Calculated properties

## Ta2HfMoP4 [P3m1, #156]
DFT (PBEsol) results
C33: 412.3 GPa
C44: 191.6 GPa
Hill-averaged Poisson ratio: 0.238
longitudinal sound speed in the polycrystalline material: 6.030 km/s
polycrystalline transverse sound velocity: 3.534 km/s
elastic-constant Debye temperature T_D: 467.0 K

## Mo3Rh [Immm, #71]
HSE06 hybrid DFT results
volume: 15 A^3/atom

## ordered Sn0.4Si0.6 [Cm, #8]
HSE06 hybrid DFT results
volume: 25 A^3/atom

## ReAg8 [I4/mmm, #139]
r2SCAN meta-GGA results
N(E) within ~0.2 eV of E_F: 0.436 states/eV per atom
spin polarization near E_F: -43.74 %
maximum atom-resolved spin moment: 2.614 μB

## Mg4HgZnTe6 [P3m1, #156], in the Cd4HgZnTe6 lattice
r2SCAN meta-GGA results
lowest q = 0 optical phonon frequency ν_opt (minus sign if imaginary): 19.03 cm-1

## Rb4RhO4 [C2/m, #12]
DFT-LDA results
remark: doubtful: it includes the strain energy of another functional's geometry
formation energy: -1.4 eV atom⁻¹

## CuPS3 [P42/mnm], at 6 GPa
HSE06 hybrid DFT results
calculated lowest direct bandgap: 2.304 eV
lab value: CuPS3 (P42/mnm) at ambient pressure: band gap 2.2 eV (298 K, UV-vis diffuse reflectance)

## SiSeS [I2_12_12_1, #24]
DFT (PBEsol) results
volume: 24 A^3/atom